Simulation summary

compound, space group, case, functional, result, observed
rutile SnO2, P42/mnm, -, HSE06 hybrid DFT, computed smallest direct gap 2.727 eV, "band gap = 3.6 eV (300 K, optical)"
wurtzite HgTe, -, -, PET-MAD-S 1.6+D3(BJ) (machine-learned potential), shear modulus (Hill average) 13.09 GPa; Young's modulus (Hill average) 35.57 GPa; elastic constant C11 60.55 GPa; elastic constant C12 36.32 GPa; elastic constant C13 27.02 GPa; elastic constant C33 76.19 GPa, "HgTe (F-43m): shear modulus = 14.7 GPa, Young's modulus = 39.4 GPa (290 K, Hill average from single-crystal stiffnesses)"
Ta2O5, C2/m, starting from the C2/m structure, DFT (PBEsol), volume 17.9 Å³ per atom, Ta2O5 (Pmmm): volume = 12.73 Å³/atom (diffraction)
Ti3HfN4, Cmmm, under +1.5% shear between [100] and [010], PET-OMat-S (machine-learned potential), energy relative to the unstrained cell 0.854 meV/atom; shear stress 1.838 GPa, -